First-principles data

With HISS, we obtain for BPd₃Sc [Pm3̄m] (on the lattice of LaPd3B) a N(E) within ~0.2 eV of EF of 0.495 states/eV per atom, a Voigt–Reuss–Hill shear modulus of 7.60 GPa, a Hill Young's modulus EH of 22.12 GPa, an elastic tensor component C11 of 128.6 GPa, an elastic tensor component C12 of 57.55 GPa and an elastic tensor component C44 of 0.44 GPa.
Calculations on Ba₂GeSe₄ [P2₁/m] (+3% biaxial strain in the (100) plane) with GGA-PBEsol yield a hole effective mass (harmonic mean over directions) of 0.413 m₀, a strain energy per atom of 7.009 meV/atom and a mean in-plane stress (negative in compression) of 1.256 GPa.
Calculations on Ca₂HfIr₄Zr₃ [C222] with vdW-DF-cx yield a N(E) within ~0.2 eV of EF of 0.702 states/eV per atom.
Calculations on AlAs₃Ga₅P₃ [P3m1] with PET-OMAD-S (machine-learned potential) (remark: without LO-TO splitting) yield a maximum zone-center phonon frequency (no LO-TO splitting) of 433 1/cm.
With MS1, we obtain for C₁₄H₈O₂ [P2₁/c] (remark: doubtful) a hole effective mass (harmonic mean over directions) of 2.881 m₀.
With rev-vdW-DF2, we obtain for C₁₆H₄F₁₀N₄ [P1̄] (remark: doubtful) a hole effective mass (harmonic mean over directions) of 2.943 m₀.
With PET-OMat-S (machine-learned potential), we obtain for Ge₂MoSi₄W₂ [Fmm2] a cell volume per atom of 14.2 Å³/atom.
Calculations on InSbCl6 [C2/m] with HSE yield a calculated band gap Eg of 2.28 eV.
Calculations on GeSiY [P6/mmm] with MS-PBEl yield a calculated band gap Eg of 0.00 eV.
Calculations on NTa₃Zn [Cmcm] with SevenNet-l3i5 (machine-learned potential) yield a Voigt–Reuss–Hill shear modulus of 62.56 GPa, a Hill Young's modulus EH of 169.2 GPa, a ν_VRH of 0.352, a vL (polycrystal) of 4.405 km s⁻¹, a transverse elastic wave velocity in the polycrystal of 2.103 km s⁻¹ and a Debye temperature ΘD from the average sound velocity of 288.0 K.
With GGA-PBEsol, we obtain for Al₉NiRu₂Ta₄ [P4mm] a N(E) within ~0.4 eV of EF of 0.680 states/eV per atom.
With HSE06+D3, we obtain for CS₂ [R3̄c] (at 1 GPa) a calculated band gap Eg of 3.78 eV.
Calculations on As₆Pb₆RaSr₂ [P3̄1m] with PET-MAD-S 1.6 (machine-learned potential) yield a lowest zone-center optical phonon frequency (negative if imaginary) of 17.22 1/cm.
Calculations on CoIrSi₂V₂ [P4̄m2] (-2% uniaxial strain along [110]) with HSE yield an a of 3.865 Å, a c lattice constant of 11.23 Å, a mass density of 8.100 g/cm3, an average distance from each atom to its closest neighbor of 2.369 Å, a minimum first-shell distance around Co of 2.328 Å and a maximum distance from Co to its first-shell neighbors of 2.348 Å.
Calculations on Cu₂Ni₅Ti [I4/mmm] with LDA (remark: doubtful: the average over energy may be far from the value at the Fermi level itself, and can even change the other way) yield a N(E) within ~0.2 eV of EF of 0.669 states/eV per atom.
With r²SCAN, we obtain for B3AlP3As [Pmm2] a calculated minimum direct band gap of 0.294 eV.
With rVV10, we obtain for C₂₂H₂F₁₀O₂S₃ [P1̄] an a of 6.162 Å, a lattice constant b of 8.999 Å, a c lattice constant of 18.29 Å, a mass density of 1.999 g/cm3 and an average distance from each atom to its closest neighbor of 1.352 Å. Experimentally, it has a = 6.188, b = 9.334, c = 18.096 Å (single crystal, 150 K, single-crystal X-ray diffraction, on the paper's own axes).
With r²SCAN, we obtain for Ag₃La₄Ru [Pmm2] a cell volume per atom of 27.5 Å³/atom.
Calculations on CuRuTa₂ [P4/mmm] with PET-OMat-S (machine-learned potential) yield a Voigt–Reuss–Hill shear modulus of 32.48 GPa, a Hill Young's modulus EH of 92.79 GPa, an elastic tensor component C11 of 227.8 GPa, an elastic tensor component C12 of 218.2 GPa, an elastic tensor component C13 of 205.8 GPa and an elastic tensor component C33 of 232.7 GPa.
With LDA, we obtain for IrC₄N₂H₄Br₂ [Cmmm] a cell volume per atom of 11.8 Å³/atom.
Calculations on Hg₃Se₅Zn₂ [Cm] (+3% uniaxial strain along [100]) with r²SCAN yield a maximum distance from Hg to its first-shell neighbors of 2.692 Å and an average transverse strain of -0.907 %.
Calculations on CdSnZn2O4 [Imm2] with mBEEF (remark: doubtful: it includes the strain energy of another functional's geometry) yield a ΔHf of -1.15 eV atom⁻¹.
Calculations on AsHgSb [P4/nmm] with GGA-PBEsol yield a mass density of 9.056 g/cm3, an average distance from each atom to its closest neighbor of 2.793 Å, an a of 4.108 Å, a c lattice constant of 8.636 Å and a mean bond length between the As site and its 6 nearest neighbours of 2.872 Å.
With BEEF-vdW, we obtain for Fe₆Ni₇V [P4/mmm] (remark: doubtful: it includes the strain energy of another functional's geometry) a ΔHf of -0.05 eV atom⁻¹.
With LDA, we obtain for CoFe₄Sb₄ [I4/m] a N(E) within ~0.2 eV of EF of 0.948 states/eV per atom, a spin polarization near the Fermi level of -40.37 % and a largest on-site spin moment of 2.246 μB.
Calculations on Ag₂AsBiSe₄ [Imma] with r²SCAN yield a cell volume per atom of 23.2 Å³/atom.
Calculations on Co5Ag3 [Pmm2] with PET-OMat-S (machine-learned potential) yield a cell volume per atom of 13.6 Å³/atom.
Calculations on B₂O₉S₂ [C2] (+1.5% biaxial strain in the (001) plane, other dimensions held) with r2SCAN+rVV10 yield a CBM effective mass of 0.61 m₀.
With r²SCAN, we obtain for geikielite (MgO₃Ti) [R3̄] (-1.5% uniaxial strain along [0001]) a cell volume per atom of 10.1 Å³/atom. Measurements on unstrained MgO3Ti (R-3) find a volume of 10.26 Å³/atom (diffraction).
Calculations on C49 TiSi2 [Cmcm] with r²SCAN yield a N(E) within ~0.2 eV of EF of 0.247 states/eV per atom.
Calculations on Fe4Co5 [I4/mmm] with GAM yield a cell volume per atom of 11.7 Å³/atom.
With GGA-PBEsol, we obtain for As₂BIn₃Sb₂ [Pmm2] a mass density of 5.774 g/cm3, an average distance from each atom to its closest neighbor of 2.544 Å, an a of 4.158 Å, a lattice constant b of 4.190 Å, a c lattice constant of 12.36 Å and a mean bond length between the B site and its 4 nearest neighbours of 2.355 Å.